Computed values

At the r2SCAN+D3(BJ) level, the (010) face of calcium zirconium sulfide (Pnma) (7.4 Å thick film) shows an E_vac − E_VBM of 5.66 eV.

According to PBE+D3(BJ), a 2D sheet of Sb2Se2Te (R3m) (2-layer slab) has a cleavage energy E_cl of 0.48 J m-2.

According to LDA, ramsdellite manganese(IV) oxide (Pnma) (remark: not the ground state) has a net magnetic moment μ of 1.00 μ_B/atom.

At the GGA-PBEsol level, the (110) face of ScInN2 (P4/mmm) (4.5 Å thick film) shows an E_vac − E_VBM of 3.84 eV.

According to PET-MAD-S 1.6 (machine-learned potential), the (10-10) face of RuCu2Al6 (P-3m1) (10.6 Å thick film) has a γ_surf of 1.65 J m-2.

According to LDA, Ti2SiGe (Pmma) has an E_f of -0.44 eV/atom.

According to GGA-PBE, NbNO (I41md) has a computed smallest direct gap of 1.501 eV. In experiments on NbNO (P21/c), the band gap is 2.1 eV (film).

At the LDA level, the (010) face of FeB-type titanium monosilicide (Pnma) (5.4 Å thick film) shows a ⟨d_NN⟩ of 2.415 Å, a slab thickness between the outermost nuclei of 3.830 Å and a minimum atomic pair distance r_min of 2.348 Å.

According to rev-vdW-DF2, a sheet of Janus PtSSe (P3m1) (1 layer) (remark: doubtful) has an EA of 4.97 eV.

According to GGA-PBE, La2YAlO6 (R-3) has an E_f of -3.31 eV/atom.

According to SCAN, the (110) face of gallium(III) phosphide (3.8 Å thick film) has a computed smallest direct gap of 2.389 eV. In the lab, bulk GaP (zincblende, F-43m) shows a smallest direct gap of 2.8 eV (0 K).

At the RPBE level, ScAlN2 (P4/mmm) shows a Hill shear modulus of 158.1 GPa, an E_Hill of 376.1 GPa, a mixing energy relative to ScN and AlN in the Fm-3m structure of 191.4 meV per atom, a Poisson's ratio (Voigt–Reuss–Hill average) of 0.190, a longitudinal sound velocity v_l (polycrystalline) of 10.17 km s⁻¹ and a speed of sound (shear waves, polycrystal) of 6.296 km s⁻¹.

According to LDA, the (010) face of Pb3Cd2Se5 (C2/m) (6.0 Å thick film) has an EA of 3.82 eV.

According to GGA-PBEsol, the (100) surface of Mn2As (P4/nmm) (5.3 Å film) has a ⟨d_NN⟩ of 2.408 Å, a slab thickness between the outermost nuclei of 3.676 Å and a minimum atomic pair distance r_min of 2.395 Å.

According to GGA-PBEsol, a film with its surfaces parallel to the (111) planes of GdPt3 (~9 Å thick) has a work function of 4.29 eV.

According to GGA-PBEsol, the (110) surface of Y2ScInN4 (P4mm) (4.7 Å film) has a ⟨d_NN⟩ of 2.218 Å, a slab thickness between the outermost nuclei of 2.413 Å and a minimum atomic pair distance r_min of 2.081 Å.

At the rev-vdW-DF2 level, antimony substituting for sulfur (next to 3 Ge) in SnGeS4 (P-3m1) (1 in every 16 substituted) shows a ΔE_sub of 1.45 eV.

According to PBE+D4, chlorine substituting for selenium (next to 3 Ga) in In3GaTe2Se2 (P3m1) (1 in every 8 substituted) (remark: doubtful: the moment doesn't fit the electron count, so bands are partly filled on this k-mesh) has a net spin magnetic moment per cell of 0.556 μB and a largest local magnetic moment (spin contribution) of 0.054 μB.

At the revPBE level, B2 nickel monoaluminide shows an E_f of -0.66 eV/atom. In the lab, it shows a formation enthalpy of -118 kJ/mol.

At the WC level, a (101) film of Co2B (about 8 Å thick) shows a near-Fermi-level density of states (DOS, window half-width ≈ 0.2 eV) of 1.191 states/eV per atom, a DOS spin polarization near E_F of -56.64 % and a largest local magnetic moment (spin contribution) of 1.219 μB.

At the PBE+rVV10L+U level, Li substituting for Co in a sheet of CoCl2 (14.3% Li) shows a net spin magnetic moment per cell of 17 μB and a largest local magnetic moment (spin contribution) of 2.584 μB.

At the r²SCAN level, the neutral gallium vacancy in GaNbS2Se2 (Pm) (24-atom simulation cell) shows a computed widest band gap in the vicinity of the Fermi level of 0.290 eV and a computed E_LUMO − E_HOMO of 0.290 eV.

At the GGA-PBE level, the neutral oxygen vacancy (next to 1 Ga and 2 Sc) in ScGa2AlO6 (Cm) (30-atom simulation cell) shows an avg. 1NN radial relaxation around the defect (+ outward, − inward) of -0.186 Å and a max. displacement of host atoms of 1.093 Å.

According to GGA-PBE, the (11-20) face of Ga2AlP3 (P3m1) (7.8 Å thick film) has an E_vac − E_VBM of 5.51 eV.